DFT results

compound	symmetry	functional	average volume per atom [Å^3/atom]	experimental value
tetragonal Ta$_8$Ni	I4/mmm	PET-OMat-S (machine-learned potential)	17.5	-
monoclinic Ni$_2$ZnPb$_4$	C2/m	r2SCAN+rVV10	21.5	-
hexagonal ordered GaSb$_{0.25}$P$_{0.75}$	P6$_3$mc	PET-OMat-S (machine-learned potential)	22.9	-
ε-Ag$_3$Sn	-	DFT (r2SCAN)	18.8	volume 18.49 Å³/atom (diffraction)
tetragonal LaScAl$_2$	P4/mmm	DFT-PBEsol	22.5	-
monoclinic FrRbK$_2$Br$_2$Cl$_2$	P2/m	DFT (r2SCAN)	38.5	-
ilmenite-type CuVO$_3$	R-3	hybrid DFT (HSE06)	10.2	-
monoclinic Cs$_2$BaCdHgS$_4$	Cm	DFT-PBEsol	31.1	-
orthorhombic Pt$_5$Ag	Cmmm	DFT-PBEsol	15.2	-
hexagonal TaN	P6$_3$/mmc	DFT (r2SCAN)	10.6	volume 9.89 Å³/atom (diffraction)
tetragonal BaGa$_2$Ge$_2$	I4/mmm	DFT-PBEsol	22.7	-
infinite-layer SrCuO$_2$	-	DFT (LDA)	12.5	-
orthorhombic Zr$_3$Hf$_2$TiPd$_6$	Cmmm	hybrid DFT (HSE06)	18.1	-
Zr4Cu2Au2AlGa3	Cmm2	DFT-PBEsol	18.8	-
Ti8Ta	I4/mmm	DFT-PBEsol	16.8	-
tetragonal La$_2$Y$_2$Sn$_2$O	I4/mmm	SevenNet-0 (machine-learned potential)	27.4	-